DFT results

compound  symmetry  measured  method  volume [Å³/atom]
Ba$_{2}$Pd  Pa$\bar{3}$  -  r2SCAN  41.3
KBe2(BO3)F2  R-3c  volume = 11.75 Å³/atom (291 K, diffraction)  r2SCAN+rVV10  11.2
Rb2(BF4)(HF2)  R3m  -  r2SCAN+rVV10  16.9
KY$_{3}$Zn$_{4}$Te$_{2}$  R3m  -  r2SCAN  26.4
YThRh$_{6}$H$_{2}$  Fm$\bar{3}$m  -  r2SCAN  13.8
Rh3Ga2Pb  P6/mmm  -  r2SCAN+rVV10  17.5
K2BaO2  P-3m1  -  r2SCAN  21.2
ScSiH  Cmcm  -  r2SCAN  12.5
β″-MgAl$_{3}$  -  -  r2SCAN  17.2
PbHgBr$_{4}$  C2/m  -  optB86b-vdW  32.5
BaS3  P-421m  BaS3 (P21212): volume = 24.16 Å³/atom (diffraction)  r2SCAN  25.2
Li$_{2}$Ni$_{5}$FeO$_{8}$  Cmmm  -  r2SCAN+U  8.9
barium dititanate (BaTi$_{2}$O$_{5}$)  C2/m  volume = 12.68 Å³/atom (diffraction)  r2SCAN  12.7
Ti$_{4}$MoTe$_{4}$  I4/m  -  PBEsol  20.5
Rh$_{2}$IrPt$_{4}$Cu$_{2}$  C2/m  -  r2SCAN+rVV10  14.0
LiZn2Cl5  P21  -  r2SCAN+rVV10  23.3
Nb$_{2}$OCl$_{7}$  Cm  -  r2SCAN+D4  26.1
LiSr$_{2}$CuN$_{2}$  Pmmm  -  r2SCAN+rVV10  17.6
W7ReAlSi3  C2  -  r2SCAN  14.5
Sr$_{3}$As$_{8}$P$_{6}$  P2$_{1}$/c  -  r2SCAN+rVV10  25.0
Sr$_{2}$Y$_{5}$As$_{4}$  P$\bar{3}$m1  -  PBEsol  30.1
caesium zinc phosphate (CsZnPO$_{4}$)  Pnma  volume = 16.92 Å³/atom (diffraction)  r2SCAN+rVV10  16.3
Sr$_{2}$BiNbO$_{6}$  P2$_{1}$/c  -  r2SCAN  14.7
RaBeCl4  I41/a  -  r2SCAN+rVV10  26.4